DFT results

formula	space group	case	expt.	method	remark	result
trilayer nickelate La438	-	under an applied pressure of 8 GPa	-	WC	-	DOS near EF (about ±0.4 eV) 0.404 states/eV per atom
Ca4GaTaO8	Cmmm	-	-	MACE-MPA-0 (machine-learned potential)	without LO-TO splitting	ω_max(Γ) 867 1/cm
YIn2AlN4	I4/mmm	-	-	RPA@r2SCAN	-	ΔHf -0.65 eV atom⁻¹
WSiO4	Pmm2	ordered Pmm2 structure with 40% unlike-atom pairs	-	PBEsol	-	calculated band gap 0.00 eV
LiBi2NbSe6	C2/m	-	-	PBEsol	doubtful: the gap is so narrow that the bands may be inverted	effective mass of electrons 0.28 m_0
Zr3Co2Cu	P4/mmm	biaxial ε∥ = +1%, (001) plane	-	vdW-DF3-opt1	-	DOS near EF (about ±0.2 eV) 0.940 states/eV per atom
WP (tungsten phosphide)	I41md	-	WP (Pnma): volume = 14.39 Å³/atom (diffraction)	HISS+SOC	-	atomic volume 14.1 Å³/atom
K2TiFCl4	P4/mmm	-	-	OFR2	-	highest spin magnetic moment among all atomic sites 0.859 μ_B
C20H14N4	P-1	under an applied pressure of 6 GPa	-	GW (G0W0@r2SCAN)	-	calculated direct band gap 3.320 eV
W3Cr3C2N4	P3m1	on the lattice of Nb3Cr3C2N4	-	r2SCAN	-	average nearest-neighbor distance ⟨dNN⟩ 2.099 Å; mean distance between the tungsten site and the 6 closest atoms 2.180 Å
Hf3S2Te4	P3m1	-	-	MS-PBEl	doubtful: it includes the strain energy of another functional's geometry	ΔHf -1.05 eV atom⁻¹
NiAs-type titanium monosulfide	-	-	-	r2SCAN	-	DOS near EF (about ±0.2 eV) 0.630 states/eV per atom; average electron speed at the Fermi level 2.686 10⁵ m/s; Hill-averaged shear modulus GH 90.73 GPa; VRH Young's modulus 225.2 GPa; second-order elastic constant C11 202.2 GPa; second-order elastic constant C12 100.0 GPa
Hf2FeN	R-3m	-	-	mBEEF	doubtful: it includes the strain energy of another functional's geometry	ΔHf -0.86 eV atom⁻¹
VMo2S4	C2/m	+2.4% uniaxial deformation along [001]	-	r2SCAN	-	magnetization M 0.37 μB per atom
TlGeTe3	P21/m	under an applied pressure of 1 GPa	-	LDA	doubtful: the cells may differ in a second way, such as a distortion that only some of them made, so their differences needn't come from the stated change	DOS near EF (about ±0.2 eV) 0.437 states/eV per atom
ordered Ta0.5Nb0.5Pd3	P21/m	-	-	mTASK	-	DOS near EF (about ±0.4 eV) 0.480 states/eV per atom
ordered Ge0.5Si0.5O2	P-421m	biaxial ε∥ = +0.8%, (100) plane	-	PBEsol	-	strain energy Es 1.510 meV/atom; avg. in-plane stress (+ = tension) 3.851 GPa
Sr2AlNbO6 (strontium aluminum niobate)	P4/mmm	-	-	LDA	-	calculated band gap 0.57 eV
Ga3N2As	I-4m2	-	-	r2SCAN	-	B0 133 GPa
InGa7Se5S3	P3m1	under an applied pressure of 1.5 GPa	-	rev-vdW-DF2	-	atomic volume 23.2 Å³/atom
Mn4GaC2As	P-6m2	-	-	LDA	-	magnetization M 0.63 μB per atom
BaLa2Nb2O9	I4/mmm	-0.5% uniaxial deformation along [100]	-	PBEsol	-	strain energy Es 0.314 meV/atom; uniaxial tensile stress (negative in compression) -1.347 GPa
tetragonal perovskite strontium hafnate	-	-	SrHfO3 (perovskite): density = 7.74 g/cm³ (from unit-cell volume)	PBEsol	-	density ρ 7.763 g/cm³; average nearest-neighbor distance ⟨dNN⟩ 2.170 Å; lattice parameter along the a axis 5.708 Å; lattice constant c 8.250 Å; mean distance between the hafnium site and the 6 closest atoms 2.065 Å
VFeCoPd	Pmmm	-	-	r2SCAN	doubtful	lowest optical phonon frequency at Γ (imaginary shown as negative) 145.8 1/cm